formula	symmetry	system	method	remark	result	measured
calcite-type FeCO3	-	cell and ions relaxed in r2SCAN+rVV10	HSE	on the structure from r²SCAN+rVV10	electronic permittivity 3.25	-
In3Ru	P42/mnm, No. 136	-	HSE06+D3	-	Debye temperature 323 K	Debye temperature = 258 K (single crystal, calorimetric, specific heat)